{"formula": "Rb3CrH6", "sg": "Fm-3m, No. 225", "xc": "PBEsol", "formation energy [eV/atom]": -0.17}
{"formula": "CuMoO4", "sg": "Cmcm, No. 63", "xc": "r2SCAN", "lattice constant a [Å]": 5.631, "lattice constant b [Å]": 9.242, "lattice constant c [Å]": 5.885, "density [g/cm³]": 4.847, "mean distance to the nearest neighbour [Å]": 1.803, "shortest distance between two atoms [Å]": 1.711}
{"formula": "SrIr2Zn", "sg": "R-3m, No. 166", "case": "neutral V_Zn center, 32-atom simulation cell, with respect to the elemental phases", "xc": "r2SCAN", "formation energy [eV]": 2.29}
{"formula": "IrPd3", "sg": "I4/mmm, No. 139", "case": "neutral V_Ir center, 32-atom supercell", "xc": "BEEF-vdW", "density of states within about 0.4 eV of the Fermi level [states/eV per atom]": 1.479}
{"formula": "Mn8CoNi3Al4", "sg": "P-43m", "xc": "r2SCAN", "net magnetic moment [μB/atom]": 1.88}
{"formula": "Pb2SSe", "case": "sheet", "xc": "LDA", "remark": "doubtful", "ionization energy [eV]": 4.69}
{"formula": "Rb5CuSb2", "sg": "R-3m", "xc": "PET-OMat-S+D3(BJ) (machine-learned potential)", "shear modulus (Hill average) [GPa]": 6.74, "Young's modulus (Hill average) [GPa]": 17.62, "elastic constant C11 [GPa]": 30.04, "elastic constant C12 [GPa]": 12.94, "elastic constant C13 [GPa]": 3.55, "elastic constant C33 [GPa]": 37.26}
{"formula": "NaLaTi2O6", "sg": "Pmn2_1, No. 31", "case": "neutral V_O center (site 2 of 4), 40-atom supercell", "xc": "PBEsol", "remark": "doubtful: the moment doesn't fit the electron count, so bands are partly filled on this k-mesh", "net spin moment of the cell [μB]": 1.482, "largest spin moment on one atom [μB]": 0.101}
{"formula": "AuGa2", "case": "(111)-oriented film, around 10 Å in thickness", "xc": "PBEsol", "remark": "doubtful", "height between the outermost atoms [Å]": 8.550}
{"formula": "Bi4Te4SO", "sg": "P2/m, No. 10", "xc": "rev-vdW-DF2", "bulk modulus [GPa]": 33}
{"formula": "MgSnO2", "sg": "Pmm2, No. 25", "case": "Ge_Sn center (site 1 of 2), substituted fraction x = 1/6", "xc": "optB88-vdW", "remark": "doubtful: this method may have relaxed the cell to another structure than the given one", "substitution energy [eV]": 0.43}
{"formula": "Bi2Ge3O9", "sg": "P6_3/m, No. 176", "case": "W_Bi center, substituted fraction x = 1/4", "xc": "PBEsol", "substitution energy [eV]": 2.74}
{"formula": "CsVO3", "sg": "Pbcm, No. 57", "case": "(010) surface plane, 18.2 Å thick", "xc": "TASK", "ionization energy [eV]": 6.15}
{"formula": "RbTl2F7", "sg": "Cmmm, No. 65", "case": "(100) surface plane, 13.8 Å thick", "xc": "N12", "electron affinity [eV]": 6.30}
{"formula": "NiSi", "sg": "P4/mmm", "case": "(110) surface, 9.2 Å film", "xc": "r2SCAN", "surface energy [J/m2]": 1.08}
{"formula": "KNaGe2As2", "sg": "P3m1, No. 156", "xc": "HSE06", "volume [Å³/atom]": 25.4}
{"formula": "Ti4MoIr3", "sg": "I4/mmm", "case": "(100) surface, 6.6 Å film", "xc": "PBEsol", "work function [eV]": 4.59}
{"formula": "Ga2PSb", "sg": "I-42d, No. 122", "case": "(110) surface plane, 12.3 Å thick", "xc": "r²SCAN+D3(BJ)", "ionization energy [eV]": 5.08}
{"formula": "TaCuGe2", "sg": "P4/nmm, No. 129", "case": "neutral Cu_Ta center, 32-atom supercell", "xc": "SOGGA", "density of states within about 0.4 eV of the Fermi level [states/eV per atom]": 0.255}
{"formula": "Ba5Nb4O15", "sg": "P-3m1", "case": "Na substituting for Ba (site 3 of 3), 1 in 5", "xc": "HSE06", "remark": "doubtful: it includes the strain energy of another functional's geometry", "substitution energy [eV]": 5.87}
{"formula": "VMo2B2", "sg": "P4/mbm", "case": "(101) surface, 6.9 Å film", "xc": "PBEsol", "work function [eV]": 4.04}
{"formula": "LiCuAl2Se4", "sg": "I-42m, No. 121", "xc": "PET-MAD-S 1.6 (machine-learned potential)", "shear modulus (Hill average) [GPa]": 24.53, "Young's modulus (Hill average) [GPa]": 63.72, "elastic constant C11 [GPa]": 73.46, "elastic constant C12 [GPa]": 45.99, "elastic constant C13 [GPa]": 41.11, "elastic constant C33 [GPa]": 72.30}
{"formula": "rutile-type SiO2", "case": "Na_Si center, 25% Na doping", "xc": "HSE06", "computed widest gap near the Fermi level [eV]": 3.769, "computed gap between filled and empty levels [eV]": 0.000, "net spin moment of the cell [μB]": 3, "largest spin moment on one atom [μB]": 0.699, "experiment": "undoped SiO2 (P42/mnm): optical gap = 8.75 eV (single crystal, 290 K, optical absorption threshold)"}
{"formula": "ScB4", "sg": "P4/mbm", "case": "Nb substituting for Sc, 1 in 8", "xc": "r²SCAN+D3(BJ)-ATM", "density of states within about 0.4 eV of the Fermi level [states/eV per atom]": 0.143}
{"formula": "Cs2TaBr6", "sg": "P-3m1, No. 164", "case": "(0001) surface plane, 18.8 Å thick", "xc": "WC", "work function [eV]": 3.36}
{"formula": "Y3Cu2In3", "sg": "P31m, No. 157", "case": "neutral V_In center, 24-atom simulation cell, with respect to the elemental phases", "xc": "MACE-MPA-0 (machine-learned potential)", "formation energy [eV]": 1.71}
{"formula": "Mg4RhAu", "sg": "P2/m", "xc": "r2SCAN", "density [g/cm³]": 6.228, "mean distance to the nearest neighbour [Å]": 2.732, "mean distance from Rh to its 8 nearest neighbours [Å]": 2.737, "mean distance from Au to its 8 nearest neighbours [Å]": 2.737}
{"formula": "Sc3Rh2Pt", "sg": "P4/mmm, No. 123", "case": "(101) surface plane, 9.1 Å thick", "xc": "r2SCAN", "mean distance to the nearest neighbour [Å]": 2.660, "distance between the film's outermost nuclei [Å]": 7.841, "shortest distance between two atoms [Å]": 2.565}
{"formula": "YSbS3", "sg": "P2_1/m, No. 11", "case": "P_Sb center, substituted fraction x = 1/6", "xc": "r2SCAN", "lattice constant a [Å]": 7.514, "lattice constant b [Å]": 3.985, "lattice constant c [Å]": 7.691, "mean distance from the doped site to its 3 nearest neighbours [Å]": 2.185, "change in volume per atom [%]": -1.586}
{"formula": "MgHfPd2", "sg": "P63/mmc", "case": "neutral Hf-on-Mg antisite, 32-atom cell, from the pure elements", "xc": "PBEsol", "formation energy [eV]": 0.32}
{"formula": "NiV2O6", "sg": "Amm2", "case": "(010) surface, 5.3 Å film", "xc": "PBEsol", "electron affinity [eV]": 6.80}
{"formula": "24R-SiC", "sg": "R3m", "case": "Pd substituting for Si (site 6 of 8), 12.5% Pd", "xc": "r2SCAN", "computed gap between filled and empty levels [eV]": 0.000}